- Zr5Ge3 [P63/mcm], +2% uniaxial strain along [0001]: DFT (PBEsol) (remark: doubtful) strain energy E_s 5.212 meV per atom
- In3PAs2 [Pmm2], +2% (001) biaxial strain, out-of-plane dimension fixed: GFN1-xTB (tight binding) min. optical phonon freq. at Γ (imag. as negative) 30.32 cm^-1
- ordered Sn0.5Si0.5O2 [C2221]: LAK electron band mass 0.52 m_0
- TaW3CN3 [P3m1]: PET-MAD-S 1.6 (machine-learned potential) B_0 307 GPa
- MnZnSe2 [P-3m1]: optB88-vdW highest spin magnetic moment among all atomic sites 4.490 μB
- K3Au3Sb2 [R-3m], -0.75% uniaxial strain along [0001]: PET-OMat-S (machine-learned potential) mean atomic volume 31.8 Å3/atom [observed: unstrained K3Au3Sb2 (R-3m): volume = 29.83 Å³/atom (diffraction)]
- 1T-TaS2, at 2 GPa: r²SCAN+rVV10 density of states N(E) averaged over approximately E_F ± 0.2 eV 0.476 states/eV per atom, average Fermi velocity 5.560 10⁵ m/s
- Li2Co3B [P4332]: DFT (PBE) E_form 0.00 eV atom⁻¹
- ordered ZnS0.25Se0.75 [Pmm2]: rev-vdW-DF2 mean atomic volume 20.7 Å3/atom
- ordered In0.5Al0.5BP2 [Amm2], -1% uniaxial strain parallel to [001]: HSE06@PBE calculated minimum direct band gap 1.062 eV
- Li2MgTa2O7 [I4/mmm]: HSE06@PBE calculated energy band gap 4.03 eV
- LuPb2NbO6 [P4/mmm]: AM05 calculated energy band gap 0.54 eV